DFT results

We ran DFT-PBEsol on the (11$\bar{2}$0) surface of Ag$_3$Al [#187] (film thickness 7.2 Å) and found that its calculated band gap is 0.00 eV.
When the (100) surface of V$_2$Ni$_3$ [#63] (film thickness 12.6 Å) is calculated with DFT (r2SCAN), the calculated band gap is 0.00 eV.
We ran hybrid DFT (HSE06) on a slab model of the (010) surface of NiYb (around 10 angstroms thick, outermost nickel swapped out for platinum) (remark: 4f levels left out) and found that its calculated band gap is 0.00 eV.
When the (110) surface of Pt$_4$CuGa [#12] (film thickness 10.8 Å) is calculated with HISS, the calculated band gap is 0.00 eV.
When TaRhCu$_4$ [#216] is calculated with hybrid DFT (HSE06), the calculated band gap is 0.00 eV.
When NbNi$_2$Al$_3$ [#123] is calculated with hybrid DFT (HSE06), the calculated band gap is 0.00 eV.
We ran hybrid DFT (HSE06) on Ga$_2$GeO$_5$ [#63] and found that its calculated band gap is 4.57 eV.
When BaPtGe$_3$ [#107] is calculated with BEEF-vdW, the calculated band gap is 0.00 eV.
When a slab model of the (11$\bar{2}$0) surface of LaTaSi$_3$ (≈9-Å-thick layer with the outermost Si substituted by Ge, indices in the ordered crystal's lattice basis) is calculated with DFT-PBEsol, the calculated band gap is 0.00 eV.
When WNiSi [#62] is calculated with hybrid DFT (HSE06), the calculated band gap is 0.00 eV.
When W$_2$Mo$_8$Cr [#12] is calculated with hybrid DFT (HSE06), the calculated band gap is 0.00 eV.
In experiments on ZrSe2 (P-3m1), the band gap is 1.1 eV (film, doped, 1 layer, 300 K, ARPES). We ran HSE06+D3 on an ultrathin sheet of ZrSe$_2$ [#187] (1-layer) and found that its calculated band gap is 1.54 eV.
When Ti$_7$Mn$_2$ [#12] is calculated with r²SCAN+rVV10, the calculated band gap is 0.00 eV.
We ran DFT-PBEsol on ordered Sn$_{0.5}$Si$_{3.5}$C [#8] and found that its calculated band gap is 0.00 eV.
When bulk Si (phase not stated) is measured, the band gap is 1.12 eV (indirect, intrinsic). When the (010) surface of Si [#12] (7.7 Å layer with hydrogen surface passivation) is calculated with DFT (LDA), the calculated band gap is 2.12 eV.
When ordered In$_{1.5}$Ga$_{2.5}$C$_3$ [#6] is calculated with OFR2, the calculated band gap is 0.00 eV.